First-principles data

Q: What does DFT-r2SCAN give for RbTlSiSe$_{3}$ (space group P1)?
A: The volume is 32 A^3/atom.

Q: What does PET-OMat-S (machine-learned potential) give for FeCoNi$_{2}$ (space group P4/mmm)?
A: The volume is 11 A^3/atom.

Q: What does DFT-PBEsol give for Ta$_{3}$NbNi$_{2}$ (space group Fmm2)?
A: The volume is 15 A^3/atom.

Task: estimate the PET-MAD-S 1.6 (machine-learned potential) result for CsICl$_{2}$ (space group R-3m).
Answer: volume 36 A^3/atom
In experiments on it, the volume is 35.27 Å³/atom (diffraction).